Simulation summary

crystal, space group, case, theory, remark, result, experiment
orthorhombic CaF2 (calcium difluoride), Pmc21, -, vdW-DF, -, formation energy from the elements -4.21 eV per atom, CaF2 (Fm-3m): formation enthalpy -290.2 kcal/mol (298 K)
NaZn2Al2, I4/mmm, -, PET-OMAD-S (machine-learned potential), -, average volume per atom 19.0 Å^3/atom, -
Al3BAs4, Cm, -, HSE06@PBE, -, calculated band gap E_g 0.94 eV, -
monoclinic CuMgO2, Cm, -, r²SCAN, -, net magnetic moment μ 0.25 μB per atom, -
orthorhombic Sn2VSc, Pmn21, no spin, r²SCAN, -, calculated band gap E_g 0.00 eV, -
hexagonal HfN (hafnium(III) nitride), P63/mmc, at 15 GPa, LDA, -, calculated band gap E_g 0.00 eV, "HfN (Fm-3m) at ambient pressure: band gap 0 eV (a metal, no gap)"
tetragonal AlTa, P4/mmm, +2% uniaxial strain along [001], GGA-PBEsol, without LO-TO splitting, maximum zone-center phonon frequency (no LO-TO splitting) 285 cm^-1, -
tetragonal GaIn3S4, I-42m, -, PET-MAD-S 1.6 (machine-learned potential), -, average volume per atom 24.6 Å^3/atom, -
NiAs-type platinum monobismuthide, -, -, LDA, -, average volume per atom 22.0 Å^3/atom, volume 22.13 Å³/atom (diffraction)
V2AlO4, I41/amd, -0.5% biaxial strain in the (001) plane, GGA-PBE, -, highest spin moment of any atom 1.626 μB; energy relative to the unstrained structure 0.552 meV/atom; mean in-plane stress σ_∥ (positive = tensile) -1.764 GPa, -
wurtzite aluminium nitride, P63mc, "-1.5% biaxial strain in the (0001) plane, other dimensions held", GGA-PBE, -, lowest zone-centre optic mode frequency (negative when imaginary) 232.8 cm^-1, -
magnesium metasilicate ilmenite, -, +2% uniaxial strain along [0001], HSE06@PBE, -, calculated E_g (direct) 7.932 eV, "unstrained MgSiO3 (enstatite, Pbca): band gap 8.8 eV (300 K, normal-incidence specular reflectance)"
cubic AuLi2Ge, F-43m, at 1.5 GPa, r²SCAN, -, average volume per atom 14.4 Å^3/atom, AuLi2Ge (F-43m) at ambient pressure: volume 14.68 Å³/atom (diffraction)
hexagonal BiRuHf, P-62m, at 2 GPa, LAK, -, density of electronic states g(E) within roughly 0.2 eV on either side of the Fermi level 0.531 states/eV per atom, -
KBiZrTiO6, Cm, -, GGA-PBEsol, doubtful: it includes the strain energy of another functional's geometry, formation energy from the elements -2.50 eV per atom, -
rhombohedral Ru4GeSi3, R3, +2.4% uniaxial strain along [0001], r²SCAN, -, energy relative to the unstrained structure 7.636 meV/atom; uniaxial stress σ (positive in tension) 7.667 GPa, -
Ga2SeTe2, -, two-dimensional crystal, GGA-PBE, -, work function φ 5.12 eV, -
Ge3Si2, R3m, -0.8% biaxial strain in the (0001) plane, PET-OMAD-S (machine-learned potential), -, average volume per atom 21.3 Å^3/atom, -
orthorhombic TaBiSr2O6, Amm2, "+2% biaxial strain in the (010) plane, other dimensions held", WC, -, energy relative to the unstrained structure 5.336 meV/atom; mean in-plane stress σ_∥ (positive = tensile) 2.417 GPa, -
orthorhombic ZnMnH4, Cmmm, -, GGA-PBE, -, density of electronic states g(E) within roughly 0.2 eV on either side of the Fermi level 0.271 states/eV per atom; electron spin polarization in an energy window around E_F -26.93 %; highest spin moment of any atom 2.790 μB, -
rhombohedral GaS (gallium monosulfide), R3m, -, MS2, -, directional harmonic mean hole mass ⟨1/m_h*⟩⁻¹ 0.434 m_0, -
rhombohedral Mn2Te3, R-3c, -, LDA, -, density of electronic states g(E) within roughly 0.2 eV on either side of the Fermi level 0.840 states/eV per atom; highest spin moment of any atom 2.417 μB, -
E-phase NiTiSi, -, +1.5% biaxial strain in the (001) plane, WC, -, density of electronic states g(E) within roughly 0.4 eV on either side of the Fermi level 0.561 states/eV per atom, -
orthorhombic B2AlSb3, Imm2, -, GGA-PBEsol, -, average volume per atom 21.3 Å^3/atom, -